Calculated properties

1. Pt3S2Se4 (C2/m), (010)-oriented surface, film 5.6 angstroms in thickness: DFT-PBEsol mean distance to the nearest neighbour 2.406 Å, distance between the film's outermost nuclei 3.408 Å, shortest distance between two atoms 2.400 Å
2. novgorodovaite (CaCH2O3Cl), neutral point defect V_Cl, 32-atom cell, chemical potentials of the pure elements: DFT (r2SCAN) (remark: doubtful: it includes the strain energy of another functional's geometry) formation energy 4.0 eV
3. Pt2Pd3 (C2/m): PET-OMat-S (machine-learned potential) shear modulus (Hill average) 41.07 GPa, Young's modulus (Hill average) 115.2 GPa, highest zone-centre vibration of the computed cell 196.9 cm⁻¹, Poisson's ratio (Hill average) 0.402, longitudinal speed of sound in a polycrystal 4.044 km/s, transverse speed of sound in a polycrystal 1.636 km/s
4. rutile hafnium dioxide: DFT (LDA) calculated band gap 3.9 eV; vs observed: HfO2 (monoclinic, P21/c): band gap = 5.31 eV (powder, 300 K, diffuse reflectance)
5. TaMo (Cmmm), (010)-oriented surface, film 9.2 angstroms in thickness: DFT-PBEsol mean distance to the nearest neighbour 2.711 Å, distance between the film's outermost nuclei 6.924 Å, shortest distance between two atoms 2.686 Å
6. NiAu (R-3m): DFT-PBE largest spin moment on one atom 0.457 μB
7. orthorhombic perovskite strontium hafnium oxide (Pnma), (100)-oriented surface, film 8.7 angstroms in thickness: DFT (r2SCAN) mean distance to the nearest neighbour 2.105 Å, distance between the film's outermost nuclei 7.630 Å, shortest distance between two atoms 1.922 Å
8. AuTlSe2 (I-4m2), (100)-oriented surface, film 3.7 angstroms in thickness: DFT (r2SCAN) density of states within about 0.2 eV of the Fermi level 1.037 states/eV per atom
9. MgCd2Te3 (P3m1), (11-20)-oriented surface, film 7.0 angstroms in thickness: PBE+D3(BJ) electron affinity 3.6 eV
10. FeNiB2 (Pmn21), (100) surface, 4.6 Å film: PET-OMat-S (machine-learned potential) surface energy 2.8 J/m2
11. NbOSe (P6_3mc), two-dimensional crystal, 2L: DFT-PBE (remark: doubtful) work function 5.3 eV
12. MgZnO2 (C2/m), (100) surface, 12.9 Å film: DFT-PBE ionization energy 5.2 eV